{"compound": "β-PtO2", "space_group": "No. 58", "lab value": "PtO2 (Pa-3): bulk modulus = 314 GPa", "method": "r²SCAN", "bulk modulus [GPa]": 237}
{"compound": "TiFeSi", "space_group": "No. 189", "method": "r²SCAN", "energy of formation [eV/atom]": -0.65}